First-principles data

Task: estimate the r²SCAN result for monoclinic AlIn2GaN4 (space group Cm) (remark: doubtful: it includes the strain energy of another functional's geometry).
Answer: E_f -0.58 eV/atom

Q: What does PET-OMAD-S (machine-learned potential) give for GaInPSb (space group Pmm2) (-1% biaxial strain in the (001) plane) (remark: without LO-TO splitting)?
A: The highest phonon wavenumber at q = 0 (without LO–TO splitting) is 303 cm^-1.

Q: What does r²SCAN give for cubic Li2AuBi (space group F-43m)?
A: The density of electronic states g(E) within roughly 0.2 eV on either side of the Fermi level is 0.109 states/eV per atom.

Q: What does GGA-PBE give for trigonal Cd2ZnSeTe2 (space group P3m1)?
A: The elastic Debye temperature θD is 182.9 K.

Task: estimate the r²SCAN result for cubic manganese metal (space group Im-3m).
Answer: bulk modulus 306 GPa
When Mn (I-43m) is measured, the bulk modulus is 131 GPa (powder, X-ray diffraction in a diamond anvil cell to 42 GPa).

Task: estimate the optB88-vdW result for NaLaRu2O6 (space group P4/mmm) (on the lattice of NaLaSn2O6).
Answer: net spin moment 0.33 μB/atom

Task: estimate the GGA-PBEsol result for monoclinic In5Sn (space group C2/m) (under biaxial strain of -1.5% in the (010) plane).
Answer: computed VBM–CBM gap 0.00 eV

Task: estimate the GGA-PBE result for cubic molybdenum (space group Im-3m).
Answer: C44 99.54 GPa, Hill-averaged Poisson ratio 0.304, speed of sound (longitudinal, polycrystalline) 6.430 km/s, transverse elastic wave velocity in the polycrystal 3.411 km/s and elastic Debye temperature θD 452.2 K
Measurements on it find a C44 of 109 GPa (bcc, single crystal), a Poisson's ratio of 0.293 (bcc), a longitudinal speed of sound of 6300 m/s (typical value), a transverse speed of sound of 3.4 km/s (293 K) and a Debye temperature of 440 K (calorimetric, low-temperature limit).

Task: estimate the GFN1-xTB (tight binding) result for orthorhombic ordered AlP0.75As0.25 (space group Amm2) (under biaxial strain of +1% in the (001) plane).
Answer: E_strain 1.273 meV/atom and average of the two in-plane principal stresses (tension taken as positive) 0.933 GPa

Task: estimate the GGA-PBEsol result for cubic zirconium nitride fluoride (space group F-43m).
Answer: computed direct band gap 3.752 eV

Task: estimate the LDA result for InB3N3P (space group Pmm2).
Answer: volume 11.9 Å³/atom

Task: estimate the PBE+D4 result for zinc-blende mercuric selenide (space group F-43m).
Answer: volume 29.6 Å³/atom
When it is measured, the volume is 27.98 Å³/atom (diffraction).

Task: estimate the PET-OMat-S (machine-learned potential) result for monoclinic Ti4CN3 (space group C2/m) (remark: without LO-TO splitting).
Answer: highest phonon wavenumber at q = 0 (without LO–TO splitting) 671 cm^-1

Task: estimate the HSE06@PBE result for hexagonal MoSTe (space group P6_3mc).
Answer: computed VBM–CBM gap 0.75 eV

Task: estimate the GGA-PBEsol result for PbSi5 (space group P3m1) (+1.2% uniaxial strain along [0001]).
Answer: volume 22.8 Å³/atom

Task: estimate the PET-OMat-S (machine-learned potential) result for orthorhombic InAlPAs (space group Pmm2).
Answer: E_f -0.37 eV/atom

Task: estimate the PBE+D3(BJ) result for CsLiH4SO5 (space group Cm).
Answer: computed direct band gap 4.945 eV

Task: estimate the r²SCAN result for hexagonal germanium monotelluride (space group P6_3/mmc) (remark: doubtful: it includes the strain energy of another functional's geometry).
Answer: ΔE relative to the B1 phase 63.57 meV/atom

Q: What does GGA-PBE give for cubic SRO (P = 2.5 GPa)?
A: The length of lattice vector a is 3.943 Å, the ρ is 6.411 g/cm³, the mean distance to the closest neighbouring atom is 2.135 Å, the smallest first-neighbour distance of strontium is 2.788 Å, the maximum first-shell bond length around strontium is 2.788 Å and the ΔV/V is -1.497 %.
Experiment gives SrRuO3 (orthorhombic perovskite, Pnma) at ambient pressure a density of 6518 kg/m³.

Task: estimate the r²SCAN result for K2GaBO4 (space group F-43m) (at 7.5 GPa).
Answer: length of lattice vector a 7.412 Å, ρ 3.634 g/cm³, mean distance to the closest neighbouring atom 1.893 Å, smallest first-neighbour distance of oxygen 1.446 Å, maximum first-shell bond length around oxygen 1.446 Å and ΔV/V -5.294 %

Q: What does MACE-MPA-0 (machine-learned potential) give for tetragonal La2Ba2CuO6 (space group I4/mmm)?
A: The lowest optical phonon frequency at Γ (imaginary shown as negative) is -60.62 cm^-1.

Q: What does GGA-PBEsol give for monoclinic HfZrTi4N6 (space group C2) (+3.38% [001]/[010] shear strain)?
A: The mean distance to the closest neighbouring atom is 2.111 Å, the smallest first-neighbour distance of nitrogen is 2.071 Å and the maximum first-shell bond length around nitrogen is 2.247 Å.

Q: What does GGA-PBE give for rhombohedral CsKClI (space group R3m) (+1.12% [1-100]/[0001] shear strain)?
A: The static k value is 6.3.

Task: estimate the GGA-PBEsol result for θ-Al2O3 (space group C2/m) (-3% biaxial strain in the (001) plane, other dimensions held) (remark: doubtful).
Answer: E_strain 25.04 meV/atom